DFT results

formula & symmetry & case & theory & remark & result & observed \\
\hline
wurtzite-derived Mg2PN3 & - & - & WC & doubtful: it includes the strain energy of another functional's geometry & energy of formation -1.02 eV per atom & - \\
ScRh3 & Pm-3m & - & BEEF-vdW & - & computed band gap 0.00 eV & - \\
Ta3AlC2 MAX phase & - & under 16 GPa & HSE06 hybrid DFT & - & density of states within about 0.4 eV of the Fermi level 0.101 states/eV per atom & - \\
AlGe3C3N & Pm & - & DFT (PBEsol) & - & volume 11.6 Å³ per atom & - \\
SrPt2GaAl & I-4m2 & - & HSE03 & - & volume 20.1 Å³ per atom & - \\
La2NiC2 & I4/mmm & - & HSE12 & - & lowest optical phonon at the zone centre (negative if imaginary) 80.49 cm⁻¹ & - \\
TiW & Cmmm & - & DFT (PBEsol) & - & electron-phonon coupling constant λ 0.872; electrons' mean free path at 300 K 2.986 nm & - \\
YPd2Ag4 & I4/mmm & - & r2SCAN meta-GGA & - & volume 18.3 Å³ per atom & - \\
Pb3GeSi6 & R3m & - & r2SCAN meta-GGA & - & density of states within about 0.2 eV of the Fermi level 0.105 states/eV per atom & - \\
RbClF2 & R-3m & - & DFT (PBEsol) & without LO-TO splitting & top optical phonon 458 cm⁻¹ & - \\
L12 MnNi3 & Pm-3m & +1% uniaxial strain along [110] & MEAM (force field) & - & volume 11.3 Å³ per atom & unstrained MnNi3 (Pm-3m): volume = 11.60 Å³/atom (diffraction) \\
Y2GaAl & P4/mmm & - & r2SCAN meta-GGA & - & resistivity times mean free path, ρλ (in the basal plane) 20.74 10⁻¹⁶ Ω m²; resistivity times mean free path, ρλ (along c) 20.32 10⁻¹⁶ Ω m² & - \\
Ga5Al3TeSe7 & P3m1 & ε_biax = -2.25% in the (0001) plane, all other strains zero & HSE06+D3(BJ) & - & computed smallest direct gap 1.567 eV; energy relative to the unstrained cell 10.53 meV/atom; mean in-plane stress, positive in tension -3.236 GPa & - \\
NaLi2Fe3O6 & C2/m & - & r2SCAN meta-GGA & - & largest spin moment on one atom 4.046 μB & - \\
CaCuF4 & P2_1/c & - & SevenNet-l3i5 (machine-learned potential) & - & energy of formation -2.74 eV per atom & - \\
HfPtPdAg & I-4m2 & - & PET-OMAD-S (machine-learned potential) & without LO-TO splitting & top optical phonon 176 cm⁻¹ & - \\
BSi2As & I-42d & -0.75% (001) biaxial strain & B3PW91 & doubtful & computed smallest direct gap 1.093 eV & - \\
gamma-TiCu & P4/nmm & under +3% shear between [100] and [001] & DFT (PBEsol) & without LO-TO splitting & top optical phonon 313 cm⁻¹ & - \\
Sn3Ge4C3 & Cm & - & SG4 & - & volume 17.5 Å³ per atom & - \\
NbNiAl & F-43m & - & DFT-LDA & - & energy of formation -0.38 eV per atom & - \\
AuZn & P2_13 & - & r2SCAN+SOC & doubtful: the k-mesh, or the interpolation on it, may be too coarse & density of states within about 0.2 eV of the Fermi level 0.234 states/eV per atom & - \\
Si3Ge7 & R3m & - & DFT-LDA & - & hole mass (harmonic mean over directions) 0.106 m_e & - \\
MgAl2Se4 & R-3m & - & r2SCAN+D3(BJ) & - & density 3.937 g/cm³; mean distance to the nearest neighbour 2.386 Å; lattice constant a 3.864 Å; lattice constant c 38.57 Å; shortest distance from Al to another atom 2.281 Å & - \\
BeZn4SeTe4 & Imm2 & - & MACE-MPA-0 (machine-learned potential) & - & bulk modulus 49 GPa & - \\